First-principles data

At the r2SCAN+rVV10 level, the (101) facet of Rb2ZnSe2 (space group Ibam, no. 72) shows a specific surface energy of 0.39 J m⁻².

According to r2SCAN, ZnSn3O7 (space group P63) has a computed minimum direct band gap of 2.04 eV.

According to HSEsol, Li17MnTiTa17O36 (space group Cm, no. 8) has a density of 9.62 g/cc and a ΔE vs. competing phases of 13 meV atom⁻¹.

At the r2SCAN+D4 level, Bi2O3 (space group P-4, no. 81) shows an exfoliation energy of 23.7 meV/Å².

At the r2SCAN level, the (001) facet of Al5Si18C20PN4 (space group Pm, no. 6) (remark: may be polar) shows a specific surface energy of 3.36 J m⁻².

According to r2SCAN+rVV10, Li2MgAl4Te8 (space group C2) has an atomic volume of 30.9 Å^3/atom.

According to r2SCAN, the (10-10) facet of Ho7Pt3 (space group P63mc, no. 186) has an electron work function of 2.99 eV.

At the r2SCAN level, PrB6 (space group Pm-3m, no. 221) shows an atomic volume of 10.2 Å^3/atom. Experiment gives PrB6 (Pm-3m) a volume of 10.00 Å³/atom (diffraction).